Task: estimate the PET-OMATPES (a learned potential that was trained on r²SCAN), at its own relaxed structure and not DFT's result for Pd2Al in #62.
Answer: average volume per atom 14.4 Å3/atom

Q: What does GGA-PBEsol give for K2Zn(CN)4 in #227?
A: The average volume per atom is 22.0 Å3/atom.
Experimentally, K2Zn(CN)4 (Fd-3m) has a volume of 22.41 Å³/atom (diffraction).

Q: What does GGA-PBEsol give for Zn2In2S5 in #160?
A: The average volume per atom is 21.6 Å3/atom.
Experiment gives it a volume of 22.00 Å³/atom (diffraction).

Task: estimate the GGA-PBEsol result for KB6 in Pm-3m.
Answer: average volume per atom 10.6 Å3/atom

Task: estimate the revTPSS result for α-FeP4 in #14.
Answer: average volume per atom 14.1 Å3/atom
When FeP4 (C2221) is measured, the volume is 14.13 Å³/atom (diffraction).

Task: estimate the vdW-DF3-opt2 result for Li2SiO3 in Cmc21.
Answer: average volume per atom 9.8 Å3/atom
Measurements on it find a volume of 9.83 Å³/atom (298 K, diffraction).

Task: estimate the GGA-PBE result for BiCuOSe in P4/nmm.
Answer: average volume per atom 17.8 Å3/atom

Task: estimate the r²SCAN+D4 result for antifluorite Mg2Ge in Fm-3m.
Answer: average volume per atom 21.3 Å3/atom